Calculated properties

formula; space group; system; method; remark; result; measured
BaZnAlSi2; No. 119; -; r2SCAN+rVV10+SOC; -; density of states within about 0.4 eV of the Fermi level 0.347 states/eV per atom; -
TiIrCoSi (110); No. 216; film thickness 6.3 Å; DFT-r2SCAN; not the ground state; surface energy 2.09 J/m²; -
SbSeI; P21/c; Br substituting for I, 1 in 12; rev-vdW-DF2; -; substitution energy -0.22 eV; -
Ca2LaIr; Pnma; (010) surface, 9.6 Å film; DFT-r2SCAN; -; work function 2.62 eV; -
LaCoO3; No. 62; -; PET-OMat-S (machine-learned potential); -; volume 11.6 Å³ per atom; LaCoO3 (Pm-3m): volume 11.15 Å³/atom (diffraction)
NbMoCo2Si2; No. 31; -; PET-OMat-S (machine-learned potential); -; "transverse speed of sound in a polycrystal 3.954 km/s; elastic Debye temperature 556.5 K"; -
Ba2Si3O8; No. 14; -; DFT-PBEsol; -; formation energy -3.02 eV per atom; formation enthalpy -1002.5 kcal/mol (298 K)
FeIr2; No. 164; Co-on-Fe substitution (Co_{Fe}), 1 out of 9; DFT-r2SCAN; -; "lattice constant a 2.699 Å; lattice constant c 6.461 Å; mean distance from the doped site to its 12 nearest neighbours 2.629 Å; change in volume per atom -0.191 %"; -
ZnWF6; R-3; neutral Zn vacancy, 32-atom cell, from the pure elements; PET-OMAD-S (machine-learned potential); -; formation energy -1.40 eV; -
RuPdAs (110); No. 216; film thickness 6.1 Å; HSEsol+SOC; -; theoretical band gap 0.00 eV; -
K2CdPbO4; No. 10; neutral antisite Pb on the Cd sublattice (Pb_{Cd}), 32 atoms/cell; DFT-PBEsol; -; "theoretical widest gap near the Fermi level 0.792 eV; theoretical gap between filled and empty levels 0.413 eV"; -
Rb2Ni3S4 (110); No. 69; film thickness 7.5 Å; DFT-PBEsol; -; net magnetic moment 0.09 μB per atom; -
LaCrSe3; No. 62; -; SOGGA; -; largest spin moment on one atom 2.911 μB; -
Sr3TaGa2O9; No. 164; neutral Sr vacancy (V_{Sr}) (site 1 of 2), 30 atoms per supercell, pure elements as reference; optB88-vdW; doubtful: it includes the strain energy of another functional's geometry; formation energy 9.46 eV; -
Cr2Fe5; I4/mmm; (001) surface, 9.6 Å film; DFT-r2SCAN; -; "mean distance to the nearest neighbour 2.470 Å; distance between the film's outermost nuclei 8.575 Å; shortest distance between two atoms 2.469 Å"; -
PtCuAl6; No. 47; neutral Al vacancy (V_{Al}) (site 2 of 3), 32 atoms per supercell, pure elements as reference; DFT-r2SCAN; -; formation energy 1.16 eV; -
Ni4Hg3Ge; No. 69; -; DFT-PBEsol; -; "reflectance at 589 nm 47.84 %; refractive index at 589 nm 2.510; extinction coefficient at 589 nm 2.632; refractive index at 193 nm 1.130; extinction coefficient at 193 nm 2.218"; -
GaAl6PAs6; No. 160; neutral P interstitial (P_{i}), 42 atoms/cell; DFT-HSE06; doubtful; theoretical widest gap near the Fermi level 0.259 eV; -
Au2Ag8Zn; -; (001) film, about 12 Å thick (on the ordered crystal's own axes), with Cd for the outermost Ag; HSEsol; -; theoretical band gap 0.00 eV; -
Zr4Ti3N7; No. 2; neutral Ti vacancy (V_{Ti}) (site 2 of 2), 28 atoms/cell; DFT (LDA); -; density of states within about 0.4 eV of the Fermi level 0.318 states/eV per atom; -
Ba3SrPt8Ge2Sb6; No. 42; -; DFT-PBEsol; -; formation energy -0.80 eV per atom; -
V2WSi2 (100); No. 127; film thickness 19.3 Å; N12; doubtful: it includes the strain energy of another functional's geometry; surface energy 2.87 J/m²; -
Cd2Hg2STe3; No. 25; neutral H interstitial (H_{i}), 32 atoms/cell; DFT-HSE06; -; "theoretical widest gap near the Fermi level 0.601 eV; theoretical gap between filled and empty levels 0.000 eV"; -
2H-WTe2; No. 194; Au-on-W substitution (Au_{W}), 1 out of 8; DD-RSH-CAM; -; theoretical gap between filled and empty levels 0.000 eV; -